First-principles data

| compound | space group | system | functional | result | observed |
|---|---|---|---|---|---|
| rock-salt TiN | - | +3.6% strain along the [001] axis, no transverse cell relaxation | GFN1-xTB (tight binding) | total energy per atom referenced to zero strain 14.33 meV per atom; uniaxial stress σ (positive in tension) 11.44 GPa | - |
| PbF2 | Fm-3m | - | DFT-LDA | cell volume per atom 16.4 A^3/atom | volume = 18.02 Å³/atom (diffraction) |
| rock-salt NaBr | Fm-3m | -1.5% biaxial strain in the (110) plane, other dimensions held | DFT (PBEsol) | average electron effective mass 0.30 m₀ | - |
| cubic Li3Au | No. 225 | -3% [001] uniaxial strain | PET-OMAD-S (machine-learned potential) | cell volume per atom 15.0 A^3/atom | unstrained Li3Au (Fm-3m): volume = 15.64 Å³/atom (diffraction) |